[r²SCAN] NaMgAlF₆ (space group R3): volume = 11 Å³ per atom
[r²SCAN] Cs2NaBiCl6 (space group Fm-3m): volume = 32 Å³ per atom; vs expt.: volume = 31.87 Å³/atom (298 K, diffraction)
[r²SCAN+U] BaHgCrF₄ (space group P4/nmm): volume = 24 Å³ per atom
[r²SCAN] KScO₂ (space group I4̄2d): volume = 18 Å³ per atom
[r²SCAN] Mg₃TiCu₂ (space group P4/nmm): volume = 17 Å³ per atom
[r²SCAN] MgPd₃H (space group Pm3̄m): volume = 13 Å³ per atom
[r²SCAN] Li₃Nd₂LuSe₄S₂ (space group P3̄m1): volume = 23 Å³ per atom
[r²SCAN+rVV10] Na₃Mo₂Br₉ (space group P1): volume = 28 Å³ per atom
[r²SCAN+rVV10] gadolinium oxyhydroxide (space group P2₁): volume = 11 Å³ per atom
[GGA-PBE] Dy₃HgC (space group Pm3̄m): volume = 23 Å³ per atom
[r²SCAN+rVV10] Tl2CdZrSe4 (space group I-42m): volume = 28 Å³ per atom
[GGA-PBE] K2CaTe2 (space group Ibam): volume = 44 Å³ per atom
[r²SCAN] Na2Ni3S4 (space group Fmmm): volume = 18 Å³ per atom
[HSE] CsCaAlF₆ (space group F4̄3m): volume = 16 Å³ per atom
[GGA-PBE] Cs₂RbGdI₆ (space group R3): volume = 58 Å³ per atom
[r²SCAN+rVV10] CsAg₃O₂ (space group P3̄m1): volume = 23 Å³ per atom
[r²SCAN] LiHoO₂ (space group R3̄m): volume = 12 Å³ per atom
[r²SCAN] Fe3BeSi3 (space group I4mm): volume = 10 Å³ per atom
[r²SCAN+rVV10] NiFeOF₃ (space group C2/m): volume = 11 Å³ per atom
[r²SCANh] zinc oxide (space group F4̄3m): volume = 12 Å³ per atom; vs expt.: ZnO (P63mc): volume = 11.90 Å³/atom (298 K, diffraction)
[r²SCAN] SrZnSn (space group P63/mmc): volume = 28 Å³ per atom
[r²SCAN] Mn₄Fe₄Co₇Si₅ (space group R3m): volume = 11 Å³ per atom
[GGA-PBE] ReSCl (space group C2/m): volume = 31 Å³ per atom
[optB86b-vdW] PtTeSe (space group P3̄m1): volume = 23 Å³ per atom
[r²SCAN+rVV10] TiSnS₃ (space group P2₁/c): volume = 23 Å³ per atom
[r²SCAN] Zr5Pt3 (space group P63/mcm): volume = 20 Å³ per atom
[r²SCAN] lithium aluminum hydride (space group I4̄): volume = 15 Å³ per atom; vs expt.: LiAlH4 (P21/c): volume = 11.47 Å³/atom (diffraction)
[GGA-PBE] Co2Se3S12 (space group R3): volume = 26 Å³ per atom
[r²SCANh] La₃CuSiS₇ (space group P6₃): volume = 23 Å³ per atom
[r²SCAN] Nb₄Tl₂C₃ (space group P3̄m1): volume = 15 Å³ per atom
[r²SCAN] Y3Pt2HgIn3 (space group P-62m): volume = 23 Å³ per atom
[r²SCAN] Ba₃Pt₅Ga₆ (space group P6̄2m): volume = 24 Å³ per atom